AlGaP2 in No. 115, +1.5% uniaxial strain along [100]; DFT (LDA); volume: 20 Å³ per atom
FeZrPb2O6 in No. 225; revPBE; total magnetic moment per atom: 0.2 μB per atom
Lu2Ru3Si5 in Ibam; revPBE; volume: 16 Å³ per atom [experiment: Lu2Ru3Si5 (P4/mnc): volume 15.69 Å³/atom (diffraction)]
Ba2ZrTiO6 in P4/mmm, +2.4% biaxial strain in the (001) plane, other dimensions held; DFT (PBEsol) (remark: doubtful); mh* (harmonic average over directions): 1.256 m_0; total energy per atom referenced to zero strain: 18.25 meV per atom
CdGaInO4 in No. 160; DFT (PBEsol); volume: 13 Å³ per atom
CuPt-ordered AlInP2 in No. 160; DFT (PBE); calculated density: 3.597 g/cc; mean NN distance: 2.428 angstrom; lattice parameter a: 4.049 angstrom; unit-cell parameter c: 19.88 angstrom; average In-site bond length (4 nearest neighbors): 2.540 angstrom
CuCoTa in No. 63, +1.5% shear strain between [001] and [010]; DFT (PBEsol); DOS near EF (about ±0.4 eV): 1.197 states/eV per atom; spin polarization near the Fermi level: -3.26 %; largest local magnetic moment (spin contribution): 0.779 μ_B; total energy per atom referenced to zero strain: 0.710 meV per atom; σ_shear: 1.196 GPa
AlB5N6 in No. 156, +2% uniaxial strain along [1-100]; DFT (PBE); average lateral strain: -0.239 %
InAlNSb in P3m1; DFT (PBEsol); volume: 21 Å³ per atom
TiCdH3F3 in No. 47, -2.4% uniaxial strain along [010]; revPBE; calculated band-gap energy: 0.0 eV
PNbO4 in No. 63; WC (remark: doubtful: it includes the strain energy of another functional's geometry); ΔEf: -2.2 eV atom⁻¹
Ti3Pd3GeSi2 in P-62m, -1.2% biaxial strain in the (0001) plane; DFT (PBEsol); volume: 15 Å³ per atom
Ti2AlCuO6 in No. 146, -2.25% biaxial strain in the (0001) plane; DFT (r2SCAN); strain perpendicular to the (0001) plane: 1.833 %
Al4Te2SeS, two-dimensional crystal; DFT (PBEsol); calculated band-gap energy: 1.2 eV
kesterite-type SnZnCu2Se4, -2.25% biaxial strain in the (001) plane; RPBE+D3; volume: 23 Å³ per atom [experiment: unstrained SnZnCu2Se4 (I-42m): volume 22.93 Å³/atom (diffraction)]
Zr8C3N5 in C2/m, C2/m order with 46% unlike pairs; WC; DOS near EF (about ±0.4 eV): 0.267 states/eV per atom